TiVMo2N4 (P-6m2, No. 187), S at the N position (next to 3 Mo and 3 V), 1/16 substitution
functional: optB88-vdW
density of states within about 0.4 eV of the Fermi level: 0.420 states/eV per atom

Mn3Pd4Zn (I4/mmm, No. 139)
functional: optPBE-vdW
density of states within about 0.4 eV of the Fermi level: 0.402 states/eV per atom
largest spin moment on one atom: 3.877 μB

Pt2Pd (I4/mmm)
functional: HSE12
density of states within about 0.4 eV of the Fermi level: 1.010 states/eV per atom

Ca2Mg3Au2Ga (Cm, No. 8)
functional: HSE06 hybrid DFT
density of states within about 0.4 eV of the Fermi level: 0.402 states/eV per atom

LaIr2SnGe (Cmme, No. 67), Pt at the Ir position (5-fold site), 1/12 substitution
functional: DFT (PBEsol)
density of states within about 0.4 eV of the Fermi level: 0.552 states/eV per atom

Sc3Au2Cu (P-3m1, No. 164)
functional: DFT-LDA
density of states within about 0.4 eV of the Fermi level: 0.867 states/eV per atom

ZrTaCo4 (F-43m, No. 216), Al at the Co position, 1/16 substitution
functional: HISS
density of states within about 0.4 eV of the Fermi level: 0.390 states/eV per atom
spin polarisation near the Fermi level: 52.19 %
net spin moment of the cell: 18.01 μB
largest spin moment on one atom: 1.839 μB

Ca2Rh3NiGa4 (P-4m2, No. 115), neutral native Ca interstitial, calculated in a cell of 30 atoms
functional: DFT (PBEsol)
density of states within about 0.4 eV of the Fermi level: 0.431 states/eV per atom

Cr4ZnC2P (P-6m2, No. 187), In at the Zn position, 1/4 substitution
functional: vdW-DF-cx
remark: doubtful
density of states within about 0.4 eV of the Fermi level: 0.977 states/eV per atom
spin polarisation near the Fermi level: 4.05 %
net spin moment of the cell: 1.088 μB
largest spin moment on one atom: 0.806 μB

La4InCl5 (C2/m, No. 12), neutral La monovacancy (next to 5 Cl and 1 In), calculated in a cell of 30 atoms
functional: DFT (PBEsol)
density of states within about 0.4 eV of the Fermi level: 0.538 states/eV per atom

BaW4O12 (Im-3m), Sn substituting for W, 1 in 8
functional: DFT (PBEsol)
density of states within about 0.4 eV of the Fermi level: 0.090 states/eV per atom

Ba3CuIn (C2/m, No. 12), neutral Ba monovacancy (4-fold site), calculated in a cell of 30 atoms
functional: HISS
remark: doubtful: a reported test of magnetic order or of stability may not show what is said of it
density of states within about 0.4 eV of the Fermi level: 0.758 states/eV per atom

Hf2ZrNi (P4/mmm, No. 123), Au at the Ni position, 1/8 substitution
functional: MVS
density of states within about 0.4 eV of the Fermi level: 0.929 states/eV per atom

HfZr2Se3Te3, atomically thin sheet
functional: r2SCAN meta-GGA
density of states within about 0.4 eV of the Fermi level: 0.156 states/eV per atom

HfMn6Sn6 (P6/mmm, No. 191)
functional: v2-sregTM
density of states within about 0.4 eV of the Fermi level: 0.464 states/eV per atom
spin polarisation near the Fermi level: -8.02 %
largest spin moment on one atom: 2.312 μB
experiment: ordered moment 2.18 μB (for Mn, at 2 K, by neutron diffraction)

NbFeRh6 (P4/mmm), Mn substituting for Fe, 1 in 4
functional: r2SCAN+rVV10
density of states within about 0.4 eV of the Fermi level: 0.776 states/eV per atom
spin polarisation near the Fermi level: 7.37 %
net spin moment of the cell: 15.84 μB
largest spin moment on one atom: 3.923 μB